Compound, Space group, Theory, Average volume per atom [Å3/atom], lab value
monoclinic Ca2MnTcO6, #11, r²SCAN+U, 11.1, -
orthorhombic FeSb2 (iron diantimonide), #58, r²SCAN+rVV10, 20.6, volume = 20.32 Å³/atom (diffraction)
trigonal LiCrTe2, #164, r²SCAN+rVV10, 23.1, -
orthorhombic LaGdNi2, #38, r2SCAN, 21.4, -
NpBi, P4/mmm, PBE, 28.3, -
monoclinic LuTiTaO6, #4, PBE, 11.9, -
tetragonal Bi2O3 (bismuth(III) oxide), #137, PBE, 18.0, Bi2O3 (P-421c): volume = 16.88 Å³/atom (diffraction)
monoclinic TcO(SO4)·H2O, #9, r2SCAN, 11.5, -
cubic WSI, #216, r²SCAN+rVV10, 23.2, -
hexagonal Ti3Ru3SiP2, #189, PBE, 14.0, -
monoclinic Rb3CuCl5, #15, r²SCAN+rVV10, 29.0, -
tetragonal NbOTe, #129, r²SCAN+rVV10, 18.7, -
ferroelectric sodium nitrite, -, r²SCAN+rVV10, 12.6, volume = 13.83 Å³/atom (diffraction)
tetragonal CaRu2Os2B4, #81, PBE, 12.6, -
tetragonal SrAg2Ge2, #139, r2SCAN, 21.5, volume = 21.49 Å³/atom (diffraction)
orthorhombic InAlSnCl6, #33, r2SCAN, 40.9, -
VO2(M1), P21/c, r²SCAN+U, 9.9, volume = 9.84 Å³/atom (diffraction)
monoclinic Ca2MnVO6, #14, r2SCAN, 10.4, -
cubic UB12 (uranium dodecaboride), #225, PBE, 7.9, volume = 8.01 Å³/atom (diffraction)
HfPtSi, F-43m, PBE, 19.0, HfPtSi (Pnma): volume = 15.91 Å³/atom (diffraction)
Na3TcO4, Pmn21, r2SCAN, 14.3, -
monoclinic RbNaPtC2, #11, r²SCAN+rVV10, 21.5, -
rhombohedral As2O3 (arsenic(III) oxide), #160, rev-vdW-DF2, 18.1, As2O3 (P21/c): volume = 15.41 Å³/atom (diffraction)
hexagonal Zr2VRe3, #194, r2SCAN, 17.1, -